Computed values

formula  space group  case  functional  remark  result  experimental value
tetragonal WMoN  No. 119  -  PET-OMAD-S (machine-learned potential)  -  formation energy -0.32 eV atom⁻¹  -
tetragonal AlB2P2As  No. 119  -  GGA-PBEsol  -  hole effective mass m_h* harmonically averaged over directions 0.280 m_0; arithmetic mean of the Voigt and Reuss shear moduli 88.12 GPa; isotropic Young's modulus in the Voigt–Reuss–Hill (VRH) scheme 213.6 GPa; elastic constant C11 253.3 GPa; elastic constant C12 31.67 GPa  -
trigonal La2Se2S  No. 164  -  GGA-PBEsol  doubtful: it relaxed to a cell whose proportions differ from the given one's by over 8%  static relative permittivity 26.5  -
cubic cobalt monogermanide (CoGe)  No. 221  -  r²SCAN  -  net magnetization 0.46 μB per atom  -
hexagonal cadmium telluride  -  -  DFT-LDA  -  hole effective mass m_h* harmonically averaged over directions 0.157 m_0  CdTe (F-43m): hole mass 0.63 m_e
cesium silver antimony chloride double perovskite  -  -  HSE06@PBE  -  calculated band gap 2.28 eV  -
fcc calcium  No. 225  +1% biaxial strain parallel to (111)  PBE+D4  -  average volume per atom 41.9 Å³/atom  unstrained Ca (Fm-3m): volume 43.34 Å³/atom (diffraction)
hexagonal LaIr3B2  No. 191  -  r²SCAN  -  room-temperature resistivity 58.3 micro-ohm cm  -